Calculated properties

When calcium aluminum telluride (CaAl2Te4) (P4/nbm, #125) ((001) biaxial strain, ε∥ = +1%, ε⊥ = 0) is calculated with ωB97X, the calculated band gap is 6.1 eV.
We ran HSE on magnesium cadmium telluride (Mg2Cd3Te5) (R3m, #160) ((10-10) plane strained biaxially by -3%) and found that its calculated band gap is 1.9 eV. As measured, Cd0.6Mg0.4Te (alloy, F-43m) has a band gap of 2.35 eV (film, 5 K).
When BaAlAu2Zn intermetallic (I-4m2, #119) (in the unit cell of BaMgAu2Zn) is calculated with HSE12s+SOC, the calculated band gap is 0.0 eV.
When calcium magnesium telluride (Ca4MgTe5) (Immm, #71) is calculated with GGA-PBEsol, the calculated band gap is 1.4 eV.
When IrAl5 intermetallic (Pmmm, #47) ((010) plane strained biaxially by +1.6%) is calculated with MGGAC, the calculated band gap is 0.0 eV.
When BaSiF6 (Fm-3m) is calculated with DD-PBE0, the calculated band gap is 13.5 eV.
We ran r2SCANh on lanthanum silver telluride (LaAgTe2) (P-421m, #113) (in the unit cell of TbAgTe2) and found that its calculated band gap is 1.5 eV.
When HgZn3Te2S2 (Cm, #8) is calculated with DSH, the calculated band gap is 1.4 eV.
We ran HSE on RuRh2Zn intermetallic (Cmmm, #65) and found that its calculated band gap is 0.0 eV.
When magnesium aluminum selenide (MgAl2Se4) (I-42m, #121) ((001) biaxial strain, ε∥ = +3%, ε⊥ = 0) is calculated with HSE, the calculated band gap is 2.8 eV.
When SnS (P3m1) (+1.5% biaxial strain in the (0001) plane, other dimensions held) is calculated with rev-vdW-DF2 (remark: doubtful: it relaxed to a cell whose proportions differ from the given one's by over 8%), the calculated band gap is 0.1 eV. In experiments on unstrained SnS (Pnma), the band gap is 1.1 eV.
We ran HSE on Sn3SiO8 (Immm) and found that its calculated band gap is 3.4 eV.